formula; symmetry; case; theory; remark; result; measured
chalcopyrite copper iron disulfide; -; -; DFT (PBEsol); without LO-TO splitting; highest zone-center phonon 389 cm⁻¹; -
Th3P4-type La₃S₄; -; -; HSE06+D3; -; formation energy -2.52 eV per atom; formation enthalpy -2.48 eV/atom (298 K)
alpha-TeO2; P41212; -; revPBE; -; static dielectric constant 23.6; static permittivity 23.44 (paratellurite, single crystal, 300 K)
LaCu₂; No. 191; -; DFT (PBE); -; formation energy -0.22 eV per atom; -
Sr₂CdGe₂OS₆; No. 113; on the r2SCAN structure; G0W0 from r²SCAN; -; calculated band gap 4.33 eV; band gap 3.13 eV (powder, 295 K, diffuse reflectance)
Gd₅Si₃; No. 193; -; RPBE; -; magnetic moment 4.71 μB per atom; -
Ba2BiInSe5; Cmc21; -; MS2; -; formation energy -1.30 eV per atom; -
BaTe₄O₉; No. 15; -; PBE+D3; -; "lattice constant a 19.705 Å; lattice constant b 4.474 Å; lattice constant c 23.131 Å; cell angle β 111.95 degrees"; -
α-manganous sulfide; -; -; hybrid DFT (HSE06); -; lattice constant a 5.206 Å; a = 5.202 Å (rock salt, 130 K)
Sc₅Si₃; No. 193; -; r²SCAN+rVV10; -; cohesive energy 5.27 eV per atom; -
Ba₃MgTa₂O₉ (barium magnesium tantalum oxide); No. 164; -; vdW-DF-cx; -; formation energy -3.20 eV per atom; -
CdIn₂S₄ (cadmium thioindate); No. 227; -; B3LYP; of the electrons alone, at long wavelengths; "refractive index 2.51; birefringence 0.000"; refractive index 2.55
Ba4Cu3Ge20; Pm-3n; -; revPBE; -; lattice constant a 10.891 Å; a = 10.676 Å (diffraction)
GdAgGe; No. 189; -; HSE06+D3; -; spin moment of Gd 7.10 μB; -
tetragonal barium molybdate(VI); -; on the r2SCAN structure; RPA; -; bulk modulus 65 GPa; bulk modulus 56 GPa (scheelite, high-pressure synchrotron powder X-ray diffraction)
Ba6Ge25; P4132; -; RPBE; -; lattice constant a 14.990 Å; a = 14.563 Å (298 K, XRD)
BaMnO₃ (barium manganese trioxide); No. 186; -; r²SCAN+D4; -; spin moment of Mn 2.38 μB; BaMnO3 (hexagonal, P63/mmc): ordered moment 3 μB (for Mn, 1.8 K)
Ti3SiC2; P63/mmc; -; revTPSS; -; bulk modulus 194 GPa; bulk modulus 206 GPa (MAX phase)
cubic niobium-three-tin; -; -; HSEsol; -; magnetic moment 0.18 μB per atom; -
HfAu₂; No. 139; -; DFT (PBEsol); -; formation energy -0.61 eV per atom; -
GdB6; Pm-3m; -; hybrid DFT (HSE06); -; "isotropic shear modulus 102 GPa; isotropic Young's modulus 257 GPa; isotropic Poisson's ratio 0.264; elastic constant C11 490 GPa; elastic constant C12 27.4 GPa; elastic constant C13 27.4 GPa"; Young's modulus 209 GPa (polycrystal, 96.7% dense), C11 467 GPa (single crystal, 200 K, ultrasonic), C12 51 GPa (single crystal, 200 K, ultrasonic)
CuNb₃O₈; No. 14; on the r2SCAN structure; HISS; -; calculated band gap 2.21 eV; band gap 1.3 eV (300 K)
CaAlSiN₃ (calcium aluminum silicon nitride); No. 9; on the r2SCAN structure; B3LYP; -; calculated band gap 5.13 eV; CaAlSiN3 (alloy, Cmc21): band gap 5.0 eV
Ni₃B (trinickel boride); No. 62; on the r2SCAN structure; RPA; -; formation energy -0.17 eV per atom; formation enthalpy -88.9 kJ/mol (orthorhombic, 298 K)
ZnAs₂ (zinc diarsenide); No. 14; -; PBE0; -; calculated band gap 1.52 eV; band gap 0.9 eV (298 K)
spinel ZnCr2S4; Fd-3m; -; r²SCAN0; -; volume 17.9 Å³ per atom; volume 17.72 Å³/atom (diffraction)
wurtzite MgTe; P63mc; -; hybrid DFT (HSE06); -; calculated band gap 3.29 eV; band gap 3.49 eV (β, wurtzite, direct)
rock-salt strontium monotelluride; -; -; OFR2; -; volume 36.3 Å³ per atom; -
rock-salt strontium monoxide; -; -; r²SCANh; -; "highest phonon at Γ with LO-TO splitting 478 cm⁻¹; LO phonon at Γ 478 cm⁻¹"; zone-centre LO phonon 487 cm⁻¹ (approximate, from high-frequency cut-off, second-order Raman)
half-Heusler lithium zinc phosphide; -; -; HSEsol; -; formation energy -0.64 eV per atom; -
ZrSeS; No. 156; -; optB88-vdW; -; "lattice constant a 3.736 Å; lattice constant c 6.042 Å"; -
C-type scandium sesquioxide; -; on the r2SCAN structure; G0W0 from HSE06; -; calculated least direct gap 7.01 eV; band gap 6.3 eV (bixbyite)